First-principles data

cubic Y2ZnCu (space group Fm-3m) by PBEsol → shear modulus (Hill average) 34.35 GPa, Young's modulus (Hill average) 88.86 GPa, highest zone-centre vibration of the computed cell 161.7 cm⁻¹, energy of mixing from YZn and YCu in the Pm-3m structure 10.98 meV/atom, Poisson's ratio (Hill average) 0.293, longitudinal speed of sound in a polycrystal 4.398 km/s
3C-silicon carbide (space group F-43m), -1.2% biaxial strain parallel to (001) by PBEsol → shear modulus (Hill average) 189.8 GPa, Young's modulus (Hill average) 448.9 GPa, energy relative to the unstrained cell 4.268 meV/atom, mean in-plane stress, positive in tension -5.390 GPa, Poisson's ratio (Hill average) 0.183 [measured: unstrained SiC (beta, F-43m): Young's modulus = 410 GPa (ceramic, sintered); unstrained SiC (β, F-43m): Poisson's ratio = 0.19; unstrained SiC (β, ZnS type, F-43m): shear modulus = 168 GPa]
trigonal CdHgSSe (space group P3m1) by Stillinger-Weber (force field) → shear modulus (Hill average) 27.85 GPa, Young's modulus (Hill average) 72.25 GPa, elastic constant C11 99.76 GPa, elastic constant C12 42.67 GPa, elastic constant C13 36.97 GPa, elastic constant C33 101.2 GPa
rhombohedral Bi (space group R-3m) by PBEsol → shear modulus (Hill average) 14.57 GPa, Young's modulus (Hill average) 38.89 GPa, elastic constant C11 77.13 GPa, elastic constant C12 30.35 GPa, elastic constant C13 27.38 GPa, elastic constant C33 43.35 GPa [measured: shear modulus = 12 GPa (static), Young's modulus = 32 GPa (in tension), C11 = 63.7 GPa (single crystal, 295 K), C12 = 24.7 GPa (single crystal, 301 K, adiabatic), C13 = 24.7 GPa (single crystal, 295 K), C33 = 38.1 GPa (single crystal, 300 K)]
In3GaP4 (space group P-4m2) by PET-OMAD-S (machine-learned potential) → shear modulus (Hill average) 33.20 GPa, Young's modulus (Hill average) 85.77 GPa, elastic constant C11 119.0 GPa, elastic constant C12 32.07 GPa, elastic constant C13 54.43 GPa, elastic constant C33 97.51 GPa
rock-salt strontium telluride by PBEsol → shear modulus (Hill average) 21.76 GPa, Young's modulus (Hill average) 54.25 GPa, elastic constant C11 86.22 GPa, elastic constant C12 10.36 GPa, elastic constant C44 14.74 GPa, highest zone-centre vibration of the computed cell 128.0 cm⁻¹
fluorite-type strontium chloride by PET-OMAD-S+D3(BJ) (machine-learned potential) → shear modulus (Hill average) 16.23 GPa, Young's modulus (Hill average) 43.12 GPa, elastic constant C11 78.83 GPa, elastic constant C12 23.51 GPa, elastic constant C44 11.18 GPa, Poisson's ratio (Hill average) 0.329 [measured: shear modulus = 16.1 GPa (fluorite), C11 = 70.2 GPa, C12 = 16.4 GPa (195 K, ultrasonic pulse echo), C44 = 9.45 GPa (fluorite, single crystal, 300 K, ultrasonic), Poisson's ratio = 0.327 (fluorite, 298 K, Hill average of single-crystal constants, Brillouin scattering elastic constants)]
cubic LiPtAl2 (space group Fm-3m) by PET-OMAD-S (machine-learned potential) → shear modulus (Hill average) 50.06 GPa, Young's modulus (Hill average) 132.0 GPa, elastic constant C11 143.5 GPa, elastic constant C12 109.7 GPa, elastic constant C44 99.41 GPa, Poisson's ratio (Hill average) 0.318
Al4AsP3 (space group P-43m) by PET-OMat-S+D3(BJ) (machine-learned potential) → shear modulus (Hill average) 45.05 GPa, Young's modulus (Hill average) 114.7 GPa, highest zone-centre vibration of the computed cell 431.9 cm⁻¹, energy of mixing from AlP and AlAs in the F-43m structure 4.165 meV/atom, Poisson's ratio (Hill average) 0.273, Vickers hardness (empirical estimate) 6.803 GPa
alpha-germanium telluride, -2% biaxial strain parallel to (0001) by PBEsol → shear modulus (Hill average) 36.26 GPa, Young's modulus (Hill average) 86.60 GPa, elastic constant C11 114.7 GPa, elastic constant C12 23.34 GPa, elastic constant C13 28.11 GPa, elastic constant C33 56.73 GPa [measured: unstrained GeTe (R3m): shear modulus = 20 GPa (resonant ultrasound spectroscopy at room temperature); unstrained GeTe (rhombohedral, R3m): Young's modulus = 58.5 GPa (ceramic, 300 K, derived from ultrasonic sound velocities)]
rock-salt lead selenide (space group Fm-3m) by GFN1-xTB (tight binding) → shear modulus (Hill average) 48.78 GPa, Young's modulus (Hill average) 125.3 GPa, elastic constant C11 289.7 GPa, elastic constant C12 0.47 GPa, elastic constant C44 18.60 GPa, Poisson's ratio (Hill average) 0.284 [measured: shear modulus = 26.2 GPa (isotropic average of measured elastic constants), Young's modulus = 64.3 GPa (polycrystal, PECS sintered, resonant ultrasound spectroscopy), C11 = 117.8 GPa (cubic, single crystal, 298 K), C12 = 19.3 GPa (rock salt, 298 K), C44 = 16 GPa (cubic), Poisson's ratio = 0.27 (polycrystal, PECS sintered)]
rock-salt potassium bromide by PBEsol → shear modulus (Hill average) 8.14 GPa, Young's modulus (Hill average) 20.78 GPa, elastic constant C11 36.87 GPa, elastic constant C12 4.80 GPa, elastic constant C44 4.98 GPa [measured: shear modulus = 7.2 GPa (rocksalt), Young's modulus = 26.9 GPa (cubic, single crystal), C11 = 33.3 GPa (single crystal, 298 K), C12 = 5.7 GPa (NaCl structure, single crystal, 298 K, adiabatic, ultrasonic), C44 = 5.1 GPa (NaCl structure, 298 K, adiabatic)]
rock-salt PbTe (space group Fm-3m) by PBE → shear modulus (Hill average) 24.40 GPa, Young's modulus (Hill average) 60.75 GPa, elastic constant C11 106.8 GPa, elastic constant C12 6.05 GPa, elastic constant C44 14.32 GPa [measured: shear modulus = 21.1 GPa (rock salt, ultrasonic sound velocity), Young's modulus = 56 GPa (cubic, 293 K, polycrystal average from single-crystal data), C11 = 107.2 GPa (single crystal, 298 K, adiabatic), C12 = 7.7 GPa (single crystal, 298 K, adiabatic), C44 = 13 GPa (302 K, ultrasonic pulse-echo)]
Cd4Te3Se (space group P-43m) by PET-OMAD-S (machine-learned potential) → shear modulus (Hill average) 13.16 GPa, Young's modulus (Hill average) 35.84 GPa, highest zone-centre vibration of the computed cell 164.4 cm⁻¹, energy of mixing from CdTe and CdSe in the F-43m structure 10.44 meV/atom, Poisson's ratio (Hill average) 0.361, longitudinal speed of sound in a polycrystal 3.235 km/s
tetragonal GaAl3N4 (space group I-42m), -4.5% biaxial strain parallel to (100) by PBEsol → shear modulus (Hill average) 104.0 GPa, Young's modulus (Hill average) 272.1 GPa, energy relative to the unstrained cell 41.66 meV/atom, mean in-plane stress, positive in tension -14.73 GPa, Poisson's ratio (Hill average) 0.308
perovskite potassium magnesium fluoride (space group Pm-3m) by PBEsol → shear modulus (Hill average) 47.95 GPa, Young's modulus (Hill average) 118.5 GPa, elastic constant C11 142.1 GPa, elastic constant C12 41.05 GPa, elastic constant C44 46.30 GPa, highest zone-centre vibration of the computed cell 499.8 cm⁻¹ [measured: shear modulus = 48.75 GPa (cubic perovskite, 293 K, Hill average of single-crystal elastic constants, ultrasonic pulse), C11 = 138 GPa, C12 = 43.6 GPa, C44 = 50 GPa (298 K, ultrasonic pulse superposition)]
orthorhombic cadmium telluride (space group Cmc2_1) by PET-OMAD-S (machine-learned potential) → shear modulus (Hill average) 13.02 GPa, Young's modulus (Hill average) 35.27 GPa, highest zone-centre vibration of the computed cell 148.7 cm⁻¹, Poisson's ratio (Hill average) 0.355, longitudinal speed of sound in a polycrystal 3.152 km/s, transverse speed of sound in a polycrystal 1.496 km/s [measured: CdTe (F-43m): shear modulus = 14.2 GPa, Young's modulus = 36.5 GPa, Poisson's ratio = 0.4; CdTe (zincblende, F-43m): longitudinal speed of sound = 3.4 km/s (300 K), transverse speed of sound = 1.7 km/s (300 K)]
cubic indium nitride (space group F-43m) by PBE → shear modulus (Hill average) 52.01 GPa, Young's modulus (Hill average) 136.5 GPa, elastic constant C11 159.0 GPa, elastic constant C12 102.3 GPa, elastic constant C44 78.03 GPa, Poisson's ratio (Hill average) 0.312
rhombohedral B2PSb (space group R3m), +1% biaxial strain parallel to (0001) by PBEsol → shear modulus (Hill average) 106.4 GPa, Young's modulus (Hill average) 246.5 GPa, elastic constant C11 262.4 GPa, elastic constant C12 47.20 GPa, elastic constant C13 38.48 GPa
K2PdC2 (space group P-3m1) by PBEsol → shear modulus (Hill average) 16.71 GPa, Young's modulus (Hill average) 43.72 GPa, elastic constant C11 39.07 GPa, elastic constant C12 17.45 GPa, elastic constant C13 11.06 GPa
cubic YRh3C (space group Pm-3m) by PET-OMAD-S (machine-learned potential) → shear modulus (Hill average) 79.84 GPa, Young's modulus (Hill average) 212.0 GPa, elastic constant C11 324.1 GPa, elastic constant C12 145.7 GPa, elastic constant C44 74.14 GPa, Poisson's ratio (Hill average) 0.328
tetragonal InAl2NAs2 (space group I-4m2) by PET-OMat-S+D3(BJ) (machine-learned potential) → shear modulus (Hill average) 34.44 GPa, Young's modulus (Hill average) 91.21 GPa, elastic constant C11 149.5 GPa, elastic constant C12 60.15 GPa, elastic constant C13 70.65 GPa, elastic constant C33 93.69 GPa
cubic La4AsP3 (space group Pm-3m) by PBEsol → shear modulus (Hill average) 44.91 GPa, Young's modulus (Hill average) 112.6 GPa, highest zone-centre vibration of the computed cell 208.6 cm⁻¹, energy of mixing from LaP and LaAs in the Fm-3m structure 5.805 meV/atom, Poisson's ratio (Hill average) 0.253, longitudinal speed of sound in a polycrystal 4.956 km/s
trigonal GaB2P3 (space group P3m1) by LDA → shear modulus (Hill average) 87.39 GPa, Young's modulus (Hill average) 213.8 GPa, elastic constant C11 234.5 GPa, elastic constant C12 59.06 GPa, elastic constant C13 65.52 GPa, elastic constant C33 325.2 GPa